We ran r²SCAN+rVV10 on NbWPt2Te8 (space group Pmm2) and found that its density ρ is 8.905 g/cm³, its average nearest-neighbor distance is 2.724 Å, its lattice constant a is 3.727 Å, its length of lattice vector b is 13.04 Å, its c-axis lattice parameter is 6.475 Å and its mean Pt-site bond distance (CN = 6) is 2.690 Å.
When SrAuIn (space group Pnma) (+1.5% equibiaxial strain in (001)) is calculated with r²SCAN, the maximum first-shell bond length around strontium is 4.058 Å and the strain perpendicular to the (001) plane is -1.938 %.
When C2H4Sb4 (space group P21/c) (+1% equibiaxial strain in (010)) is calculated with r²SCAN+D3(BJ), the electronic density of states near the Fermi level (within about 0.4 eV) is 0.143 states/eV per atom, the elastic strain energy is 0.642 meV atom⁻¹ and the average of the two in-plane principal stresses (tension taken as positive) is 0.552 GPa.
We ran PBEsol+DMFT on CrCu7 (space group Fm-3m) and found that its largest local d moment surviving at long times in the paramagnet is 4.071 μ_B and its largest instantaneous d-shell magnetic moment is 4.190 μ_B.
When stannous bromide (SnBr2) (space group P-3m1) is calculated with BEEF-vdW, the calculated smallest direct gap is 2.324 eV. In experiments on SnBr2 (Pnma), the band gap is 3.5 eV (single crystal, 300 K, optical absorption).
When MoB-type tungsten monoboride (uniaxial strain ε = +1.5% along [100]) is calculated with CHGNet 0.3.0 (machine-learned potential), the cell volume per atom is 10.6 A^3/atom. As measured, unstrained WB (I41/amd) has a volume of 10.27 Å³/atom (diffraction).
We ran revTPSS on LiVPO5 (space group C2/m) (remark: doubtful: it includes the strain energy of another functional's geometry) and found that its total energy with respect to the Pnma structure is 67.01 meV atom⁻¹.
When Hf2PdAs4 (space group P-4m2) is calculated with GGA-PBEsol, the electronic density of states near the Fermi level (within about 0.2 eV) is 0.333 states/eV per atom.
When MnGaGe (space group P4/nmm) (+2% biaxial strain in the (001) plane, other dimensions held) is calculated with r²SCAN, the magnetization M is 0.93 μ_B/atom. Experimentally, unstrained MnGaGe (P4/nmm) has a saturation moment per atom of 0.5533 μB (4.2 K, saturation magnetization).
When UCo6Ge6 (space group P6/mmm) is calculated with GGA-PBEsol (remark: doubtful), the electronic density of states near the Fermi level (within about 0.4 eV) is 0.988 states/eV per atom.
We ran r²SCAN+rVV10 on Mg2Ge5ZnO8 (space group P4mm) and found that its calculated energy gap is 0.28 eV.
When MnRu2PtNi4 (space group P4/mmm) (constrained to the MnCo2PtNi4 lattice) is calculated with GGA-PBEsol, the v_t (polycrystal) is 3.352 km s⁻¹ and the elastic Debye temperature θ_D is 498.5 K.
We ran mTASK on Zr3TaC2N2 (space group R-3m) (+2% equibiaxial strain in (0001)) and found that its electronic density of states near the Fermi level (within about 0.2 eV) is 0.268 states/eV per atom.
We ran r²SCAN on Ga2Al4P3Sb3 (space group P-4m2) (-2.4% biaxial strain in the (001) plane) and found that its hole conductivity effective mass (directional harmonic mean) is 0.218 m₀, its elastic strain energy is 10.54 meV atom⁻¹ and its average of the two in-plane principal stresses (tension taken as positive) is -2.923 GPa.
We ran GGA-PBEsol on LuTiTaO6 (space group P-31c) and found that its m_e* is 1.48 m₀.
When Sc6In2N (space group Fm-3m) (+3% equibiaxial strain in (111)) is calculated with DFT-LDA, the electronic density of states near the Fermi level (within about 0.2 eV) is 0.975 states/eV per atom.